formula & space group & theory & ε$_{elec}$ from r2SCAN & expt. \\
\hline
Bi1 O6 Sn1 Ti1 Tl1 & R3m, no. 160 & DFT-r2SCAN & 5.42 & - \\
Ba4InSb3O12 & P4/mmm & DFT-r2SCAN & 5.52 & - \\
Fe1 S1 Se1 & Pmn2$_{1}$, no. 31 & DFT-r2SCAN & 16.87 & - \\
CuAlS$_{2}$ (copper aluminum disulfide) & Pna2$_{1}$, no. 33 & DFT-r2SCAN & 5.97 & - \\
Cs2 Ga1 O1 Rb1 S2 & P2$_{1}$/c, no. 14 & DFT-r2SCAN & 3.36 & - \\
perovskite calcium titanate & Pnma, no. 62 & DFT-r2SCAN & 5.64 & electronic permittivity 5.7 (single crystal, infrared reflectivity fit) \\
CaPtO3 & Cmcm & DFT-r2SCAN & 6.39 & - \\
K2TeS2 & Cmc21 & DFT-r2SCAN & 5.71 & - \\
Al1 Ga1 O3 & Cc, no. 9 & DFT-r2SCAN & 2.69 & - \\
La1 Mg2 N4 V1 & P3$_{1}$21, no. 152 & DFT-r2SCAN & 6.20 & - \\
Br1 Ca1 Cs1 I3 Na1 & Cmc2$_{1}$, no. 36 & DFT-r2SCAN & 3.08 & - \\
Ag2 Cs2 Cu2 Ta1 Te8 V1 & P1, no. 1 & DFT-r2SCAN & 7.13 & - \\
N4 Rb2 Re1 Y1 & Pc, no. 7 & DFT-r2SCAN & 4.49 & - \\
Mg1 Mo1 O6 Se1 & P2$_{1}$2$_{1}$2, no. 18 & DFT-r2SCAN & 4.16 & - \\
monazite-type bismuth arsenate & - & DFT-r2SCAN & 4.59 & - \\
Ga1 In1 Se3 & R3m, no. 160 & DFT-r2SCAN & 7.87 & - \\
Ca3 F4 S8 Sb4 Sr1 & P1, no. 1 & DFT-r2SCAN & 7.22 & - \\
NaTaO$_{3}$ (sodium tantalate) & R3c, no. 161 & DFT-r2SCAN & 4.61 & - \\
K1 Nb1 S2 & P6$_{3}$/mmc, no. 194 & DFT-r2SCAN & 10.22 & - \\
In1 P1 Si2 & P2$_{1}$/m, no. 11 & DFT-r2SCAN & 11.22 & - \\
Al1 Ga1 Te4 Tl2 & I$\bar{4}$2m, no. 121 & DFT-r2SCAN & 10.14 & - \\
Ga2 In1 P3 & P3m1, no. 156 & DFT-r2SCAN & 9.53 & - \\
Cd1 Mg4 S5 & I$\bar{4}$m2, no. 119 & DFT-r2SCAN & 4.05 & - \\
Sr(NH2)2 & P21/c & DFT-r2SCAN & 2.72 & - \\
O20 Sn7 Ti3 & Cmmm, no. 65 & DFT-r2SCAN & 4.80 & - \\
Br4 Cd1 Li2 & Cmmm, no. 65 & DFT-r2SCAN & 3.53 & - \\
Mo1 O6 Se1 Zn1 & P2$_{1}$2$_{1}$2, no. 18 & DFT-r2SCAN & 4.54 & - \\
Ga6 Mg5 O14 & C2/m, no. 12 & DFT-r2SCAN & 3.44 & - \\
Ca1 Cu1 Li1 S4 Si1 & I$\bar{4}$, no. 82 & DFT-r2SCAN & 5.37 & - \\
Ge1 O3 Ra1 & P2$_{1}$2$_{1}$2$_{1}$, no. 19 & DFT-r2SCAN & 3.07 & - \\
ZnSiTeO6 & P42nm & DFT-r2SCAN & 4.00 & - \\
B4 S7 Zn1 & C2, no. 5 & DFT-r2SCAN & 6.53 & - \\